the silver indium selenide AgIn₅Se₈ (space group No. 5) was studied in DFT-HSE06, where its calculated least direct gap equals 1.07 eV and its calculated band gap with spin-orbit coupling equals 1.04 eV. Experiment gives AgIn5Se8 (P-42m) a band gap of 1.1 eV (polycrystal, UV-vis absorption edge).
Within DFT-HSE06, Cs2AmF8 (space group I4/mmm) is found to have a calculated least direct gap of 2.52 eV.
BaSr₂Bi₂ intermetallic (space group No. 164) was studied in DFT-HSE06, where its calculated least direct gap equals 1.34 eV, its calculated band gap with spin-orbit coupling equals 1.01 eV and its calculated least direct gap with spin-orbit coupling equals 1.01 eV.
Within DFT-HSE06, Fr₃P₂Cl₉ (space group No. 164) is found to have a calculated least direct gap of 2.91 eV, a calculated band gap with spin-orbit coupling of 2.86 eV and a calculated least direct gap with spin-orbit coupling of 2.91 eV.
Within DFT-HSE06, Ag₇Nb(SO₄)₆ (space group No. 148) is found to have a calculated least direct gap of 3.09 eV and a calculated band gap with spin-orbit coupling of 2.97 eV.
the potassium iron neptunium oxide K₂FeNp₃O₁₂ (space group No. 2) was studied in r2SCAN+U, where its calculated least direct gap equals 1.42 eV and its calculated band gap with spin-orbit coupling equals 0.99 eV.
Within DFT-HSE06, the radium zirconium tin oxide Ra₂ZrSnO₆ (space group No. 225) is found to have a calculated least direct gap of 5.52 eV, a calculated band gap with spin-orbit coupling of 5.49 eV and a calculated least direct gap with spin-orbit coupling of 5.52 eV.
Within DFT-HSE06, the yttrium ruthenium fluoride YRuF₆ (space group No. 12) is found to have a calculated least direct gap of 2.64 eV.
the rubidium strontium chloride Rb₄SrCl₆ (space group No. 167) was studied in DFT-HSE06, where its calculated least direct gap equals 6.40 eV and its calculated band gap with spin-orbit coupling equals 6.36 eV.
Within r2SCAN+rVV10, Ba₃Ge₂P₄ (space group No. 15) is found to have a calculated least direct gap of 0.36 eV.
Rb3Na2PuF9 (space group P-3m1) was studied in DFT-HSE06, where its calculated least direct gap equals 3.86 eV.
Ag₂MgP₂S₆ (space group No. 15) was studied in DFT-HSE06, where its calculated least direct gap equals 3.69 eV and its calculated band gap with spin-orbit coupling equals 3.52 eV.
TlFe₃(SO₄)₂(OH)₆ (space group No. 166) was studied in DFT-HSE06, where its calculated least direct gap equals 2.75 eV and its calculated band gap with spin-orbit coupling equals 2.71 eV.
Within GW (G0W0 from r2SCAN), ilmenite-type ZnSiO3 (space group R-3) is found to have a calculated least direct gap of 7.11 eV, a quasiparticle weight at valence top of 0.81, a quasiparticle weight at conduction bottom of 0.85, a calculated band gap with spin-orbit coupling of 6.90 eV and a calculated least direct gap with spin-orbit coupling of 7.11 eV.
La₂GeBr₂ (space group No. 164) was studied in DFT-HSE06, where its calculated least direct gap equals 0.81 eV and its calculated band gap with spin-orbit coupling equals 0.63 eV.
the gallium aluminum sulfide GaAlS₃ (space group No. 9) was studied in DFT-HSE06, where its calculated least direct gap equals 3.36 eV and its calculated band gap with spin-orbit coupling equals 3.36 eV.
Within DFT-HSE06, C49H26 (space group P1) is found to have a calculated least direct gap of 2.09 eV and a calculated band gap with spin-orbit coupling of 2.04 eV.
Within DFT-HSE06, half-Heusler LiMgBi (space group No. 216) is found to have a calculated least direct gap of 1.12 eV, a calculated band gap with spin-orbit coupling of 0.48 eV and a calculated least direct gap with spin-orbit coupling of 0.48 eV. Experiment gives it a band gap of 0.4 eV (antifluorite type).
C₅H₃AgO₃ (space group No. 14) was studied in DFT-HSE06, where its calculated least direct gap equals 4.21 eV and its calculated band gap with spin-orbit coupling equals 3.90 eV.
Within DFT-HSE06, the calcium rhodium nitride Ca₇RhN₆ (space group No. 72) is found to have a calculated least direct gap of 1.31 eV.
Within GW (G0W0 from r2SCAN), ZrCuSiAs-type LaZnAsO (space group P4/nmm) is found to have a calculated least direct gap of 1.61 eV, a quasiparticle weight at valence top of 0.78, a quasiparticle weight at conduction bottom of 0.80, a calculated band gap with spin-orbit coupling of 1.51 eV and a calculated least direct gap with spin-orbit coupling of 1.51 eV. As measured, it has a band gap of 1.5 eV (tetragonal ZrCuSiAs-type, quoted from earlier work).
Within DFT-HSE06, ZnBe2S3 (space group Fdd2) is found to have a calculated least direct gap of 4.10 eV and a calculated band gap with spin-orbit coupling of 4.08 eV.
TiTeSe₄ (space group No. 12) was studied in DFT-HSE06, where its calculated least direct gap equals 0.55 eV, its calculated band gap with spin-orbit coupling equals 0.32 eV and its calculated least direct gap with spin-orbit coupling equals 0.44 eV.
Within r2SCAN+rVV10, the lithium scandium indium bromide LiScIn₂Br₆ (space group No. 14) is found to have a calculated least direct gap of 2.46 eV.
monoclinic europium diiodide was studied in DFT-HSE06, where its calculated least direct gap equals 3.52 eV and its calculated band gap with spin-orbit coupling equals 3.18 eV.
DyMoB4 (space group Pbam) was studied in DFT-HSE06 (remark: 4f levels left out), where its calculated least direct gap equals 0.60 eV.
CrNpOS₂ (space group No. 12) was studied in DFT-HSE06, where its calculated least direct gap equals 1.01 eV.
the copper cobalt iron fluoride CuCoFeF₆ (space group No. 102) was studied in DFT-HSE06, where its calculated least direct gap equals 1.32 eV.
the rubidium lead rhodium chloride Rb₂PbRhCl₈ (space group No. 2) was studied in r2SCAN+rVV10, where its calculated least direct gap equals 0.35 eV and its calculated band gap with spin-orbit coupling equals 0.12 eV.
the cesium protactinium molybdenum oxide CsPaMoO₆ (space group No. 74) was studied in DFT-HSE06, where its calculated least direct gap equals 2.67 eV, its calculated band gap with spin-orbit coupling equals 2.51 eV and its calculated least direct gap with spin-orbit coupling equals 2.51 eV.
CuUCl6 (space group C2/m) was studied in DFT-HSE06, where its calculated least direct gap equals 1.64 eV.
Within DFT-HSE06, the mercury phosphide HgP₂ (space group No. 194) is found to have a calculated least direct gap of 0.51 eV and a calculated least direct gap with spin-orbit coupling of 0.49 eV.